Computed values

Compound; Symmetry; Case; Theory; Remark; Result; expt.
MgZnO2; #156; [11-20] axis strained uniaxially by -2.25%; PET-OMAD-S (machine-learned potential); -; volume 11.8 Å³ per atom; -
Mg4CBr4; #139; -; PET-OMat-S (machine-learned potential); -; volume 20.2 Å³ per atom; -
TaNb5C2N4; C2/m; +1.6% biaxial strain in the (010) plane, other dimensions held; PBE; -; computed band gap 0.00 eV; -
Pb2TiZrO6; #123; -; MACE-MPA-0 (machine-learned potential); -; lowest optical phonon at the zone centre (negative if imaginary) -214.6 cm⁻¹; -
zinc-blende SiGe; F-43m; +1.6% biaxial strain in the (001) plane, other dimensions held; PBEsol; -; "energy relative to the unstrained cell 6.004 meV/atom; mean in-plane stress, positive in tension 2.837 GPa"; -
ilmenite-type ZnSnO3; #148; under biaxial strain of -0.5% in the (10-10) plane; SevenNet-l3i5+D3(BJ) (machine-learned potential); -; volume 11.6 Å³ per atom; -
MoTe2; -; 2D form, biaxially strained in plane by +1%; LDA; -; electron effective mass 0.51 electron masses; -
Ga8P3As5; Amm2; -; PBEsol; -; computed band gap 0.88 eV; -
La4AgHgCu2Sb8; #121; [001] axis strained uniaxially by -2%; PBE; -; computed band gap 0.00 eV; -
rock-salt CdS; -; input structure: Pmmn, No. 59; PBEsol+D3(BJ); -; volume 19.1 Å³ per atom; CdS (F-43m): volume = 24.81 Å³/atom (diffraction)
TaSn2ReS8; #10; -; LDA; -; density of states within about 0.4 eV of the Fermi level 0.524 states/eV per atom; -
B1 InN; -; -; rev-vdW-DF2; without LO-TO splitting; highest zone-center phonon 267 cm⁻¹; InN (F-43m): highest zone-centre phonon = 457 cm⁻¹ (film, Raman scattering)
YCo3B2; #191; under biaxial strain of +3% in the (0001) plane; revPBE; -; density of states within about 0.2 eV of the Fermi level 0.577 states/eV per atom; -
InAlPAs; #156; -; PBE+D3; -; computed smallest direct gap 0.657 eV; -
ZrMoMn2Ru4; #166; under biaxial strain of +1.5% in the (0001) plane; PET-OMat-S (machine-learned potential); -; "energy relative to the unstrained cell 7.622 meV/atom; mean in-plane stress, positive in tension 5.327 GPa"; -
GeSSe; -; 2D form; HSE06; -; computed band gap 0.73 eV; -
Sr2HfTiO6; #38; under biaxial strain of -0.8% in the (010) plane; SevenNet-0 (machine-learned potential); -; "energy relative to the unstrained cell 1.494 meV/atom; mean in-plane stress, positive in tension -2.255 GPa"; -
CoCl2; #12; fixed FeCl2 cell; r2SCAN+rVV10; -; computed band gap 1.51 eV; unstrained CoCl2 (R-3m): optical gap = 3.35 eV (single crystal, charge-transfer absorption edge)
CsCl-type TiRu; -; -; PBE; -; elastic Debye temperature 486.9 K; -
MnCoNi6; #25; [001] axis strained uniaxially by +4.5%; MEAM (force field); -; volume 11.4 Å³ per atom; -
CsRbTiF6; #156; -; PBE0; -; computed band gap 7.92 eV; -
NiCuBC; #38; -; PBEsol; -; "density 7.239 g/cm³; mean distance to the nearest neighbour 1.823 Å; lattice constant a 2.730 Å; lattice constant b 3.376 Å; lattice constant c 7.220 Å; mean distance from the Ni site to its 7 nearest neighbours 2.244 Å"; -
ReSTe; -; sheet; PW91+SOC; doubtful; work function 3.87 eV; -
corundum-type Tl2O3; -; -; SevenNet-0 (machine-learned potential); -; "shear modulus (Hill average) 29.73 GPa; Young's modulus (Hill average) 81.60 GPa; elastic constant C11 172.9 GPa; elastic constant C12 109.8 GPa; elastic constant C13 77.16 GPa; elastic constant C33 119.9 GPa"; -